Simulation summary

| compound | symmetry | system | theory | remark | result | measured |
|---|---|---|---|---|---|---|
| B1 lanthanum antimonide | - | - | DFT (PBE) | - | lattice constant a 6.549 Å; density 6.165 g/cm³; mean distance to the nearest neighbour 3.274 Å; shortest distance between two atoms 3.274 Å | a = 6.49 Å (powder, X-ray diffraction) |
| PdAu2In3 | Cmmm | - | DFT (PBEsol) | - | lattice constant a 9.492 Å; lattice constant b 14.54 Å; lattice constant c 3.659 Å | - |
| MgI2O6 | P21 | substitutional F impurity at the O site (site 1 of 6), 4.17% F | DFT (PBE) | - | lattice constant a 5.553 Å; lattice constant b 5.453 Å; lattice constant c 9.496 Å; mean distance from the doped site to its nearest neighbour 1.979 Å; change in volume per atom 1.386 % | - |
| bismuth oxyselenide | I4/mmm | - | DFT (PBE) | - | lattice constant a 3.926 Å; lattice constant c 12.42 Å; density 9.175 g/cm³; mean distance to the nearest neighbour 2.538 Å; mean distance from Bi to its 4 nearest neighbours 2.341 Å | a = 3.89 Å (body-centred tetragonal layered, X-ray diffraction) |
| WMoS3Se | Cm | Sb substituting for S (site 5 of 6), 16.7% Sb | PBE+D3(BJ) | - | lattice constant a 26.22 Å; lattice constant b 3.157 Å; lattice constant c 5.554 Å; mean distance from the doped site to its 3 nearest neighbours 2.832 Å; change in volume per atom 4.625 % | - |
| Te2Se | C2 | - | DFT (PBEsol) | - | lattice constant a 7.195 Å; lattice constant b 4.218 Å; lattice constant c 5.669 Å; density 6.451 g/cm³; mean distance to the nearest neighbour 2.706 Å; β of the conventional cell 90.56 ° | - |
| Pb3SnSe4 | R-3m | substitutional Ga impurity at the Pb site (site 2 of 2), 1 in 12 | DFT (PBE) | - | lattice constant a 4.333 Å; lattice constant c 42.82 Å; mean distance from the doped site to its 6 nearest neighbours 3.037 Å; change in volume per atom -1.681 % | - |
| In2AlGaO6 | Cm | - | DFT (PBEsol) | doubtful | lattice constant a 12.08 Å | - |
| NiO | R-3m | Cd substituting for Ni, 1 in 14 | DFT (PBEsol) | - | lattice constant a 2.951 Å; lattice constant c 7.189 Å; mean distance from the doped site to its 6 nearest neighbours 2.245 Å; change in volume per atom 3.384 % | - |
| Ti4C3N | Pm-3m | substitutional O impurity at the N site, 1 in 4 | DFT (PBE) | - | lattice constant a 4.311 Å; mean distance from the doped site to its 6 nearest neighbours 2.210 Å; change in volume per atom 0.158 % | - |
| L12 tantalum trialuminide | - | substitutional Au impurity at the Al site, 1 in 24 | DFT (PBE) | - | lattice constant a 4.003 Å; mean distance from the doped site to its 12 nearest neighbours 2.849 Å; change in volume per atom 0.228 % | - |
| CoTe | P63/mmc | - | DFT (PBEsol) | - | lattice constant a 3.847 Å; lattice constant c 5.200 Å; density 9.295 g/cm³; mean distance to the nearest neighbour 2.574 Å; shortest distance between two atoms 2.574 Å | a = 3.89 Å (NiAs type, nominal composition), density 8.77 g/cm³ (B8) |
| Ba2ZrSnO6 | P4/mmm | - | DFT (r2SCAN) | - | lattice constant a 4.182 Å; lattice constant c 8.301 Å | - |
| ordered Ta0.5Nb0.5Si2 | P2 | - | DFT (PBEsol) | - | lattice constant a 4.767 Å; lattice constant b 8.250 Å; lattice constant c 6.564 Å | - |
| ordered Mg0.5Zn0.5O | Ama2 | - | DFT (PBE) | - | lattice constant a 6.572 Å; lattice constant b 7.901 Å; lattice constant c 7.904 Å | - |
| Hf3C2N | I4/mmm | - | DFT (PBEsol) | - | lattice constant a 3.233 Å; lattice constant c 13.73 Å; density 13.27 g/cm³; mean distance to the nearest neighbour 2.277 Å; shortest distance between two atoms 2.268 Å | - |
| wolframite-type ScTaO4 | P2/c | - | DFT (r2SCAN) | - | lattice constant a 4.816 Å; lattice constant b 5.703 Å; lattice constant c 5.125 Å; density 6.842 g/cm³; mean distance to the nearest neighbour 1.957 Å; β of the conventional cell 91.43 ° | - |
| ordered GaTe0.5Se0.5 | P-6m2 | substitutional Zn impurity at the Ga site (next to 1 Ga and 3 Te), 1 in 16 | PBE+D3(BJ) | - | lattice constant a 3.931 Å; lattice constant c 16.16 Å; mean distance from the doped site to its 4 nearest neighbours 2.563 Å; change in volume per atom -1.326 % | - |
| CZTSe | I-42m | substitutional Ni impurity at the Cu site, 1 in 8 | DFT (PBEsol) | - | lattice constant a 5.644 Å; lattice constant c 11.37 Å; mean distance from the doped site to its 4 nearest neighbours 2.308 Å; change in volume per atom -0.478 % | - |
| BaMg2P2 | P-3m1 | - | DFT (r2SCAN) | - | lattice constant a 4.361 Å; lattice constant c 7.601 Å | a = 4.367 Å (powder, Guinier X-ray diffraction) |
| TaRe2 | I4/mmm | Mo substituting for Re, 1 in 18 | DFT (PBEsol) | - | lattice constant a 3.148 Å; lattice constant c 9.421 Å; mean distance from the doped site to its 8 nearest neighbours 2.729 Å; change in volume per atom 0.137 % | - |
| NbCo2Al | P4/mmm | - | DFT (PBE) | - | lattice constant a 2.797 Å; lattice constant c 6.569 Å | - |
| TiTa2NbC4 | Cmmm | B substituting for C (next to 1 Nb, 4 Ta and 1 Ti), 6.25% B | DFT (r2SCAN) | - | lattice constant a 6.292 Å; lattice constant b 8.896 Å; lattice constant c 3.144 Å; mean distance from the doped site to its 6 nearest neighbours 2.236 Å; change in volume per atom 0.546 % | - |
| NbV3O8 | P2/m | - | DFT (PBE) | - | lattice constant a 4.658 Å; lattice constant b 2.951 Å; lattice constant c 9.308 Å; density 4.851 g/cm³; mean distance to the nearest neighbour 1.923 Å; β of the conventional cell 90.90 ° | - |